Computed values

* B2 CoFe (space group Pm-3m, #221), biaxial ε_∥ = +1.5%, (110) plane: r2SCAN volume 12 Å³ per atom [lab value: unstrained CoFe (Pm-3m): volume = 11.66 Å³/atom (diffraction)]
* Co2PtAl4 (space group R-3m, #166), R-3m atomic arrangement with 50% mixed pairs: PBEsol volume 14 Å³ per atom
* Fe6BN2 (space group P-31m, #162), 15 GPa: r2SCAN (remark: doubtful) volume 10 Å³ per atom
* Pd2AuCuSn4 (space group P-31m, #162): HSE06 density of states within about 0.4 eV of the Fermi level 0.293 states/eV per atom
* ScZr4TiGe4 (space group P4/m, #83), using the ScZr4TiSi4 cell parameters: PBEsol elastic constant C33 227.4 GPa, elastic constant C44 121.4 GPa, Poisson's ratio (Hill average) 0.251, longitudinal speed of sound in a polycrystal 6.247 km/s, transverse speed of sound in a polycrystal 3.602 km/s, elastic Debye temperature 456.4 K
* neptunium phosphide (space group P-6m2, #187): PBEsol theoretical band gap 0.0 eV
* 1T-stannic selenide: N12-SX theoretical band gap 1.4 eV [lab value: band gap = 1.2 eV (300 K, optical absorption)]
* Hg2Cd3Se3Te2 (space group Cm, #8): Stillinger-Weber (force field) (remark: without LO-TO splitting) highest zone-center phonon frequency 241 cm⁻¹
* rhombohedral LaCuO3: PBEsol formation energy -2.1 eV per atom
* GaBN2 (space group P3m1, #156), biaxial ε_∥ = +2%, (0001) plane: PBEsol (remark: without LO-TO splitting) highest zone-center phonon frequency 1043 cm⁻¹
* TiVO3 (space group R3c, #161): r2SCAN (remark: not the ground state) net magnetic moment 0.6 μB per atom
* HfSn3O8 (space group P1, #1), using the HfZr3O8 cell parameters: r2SCAN theoretical band gap 3.1 eV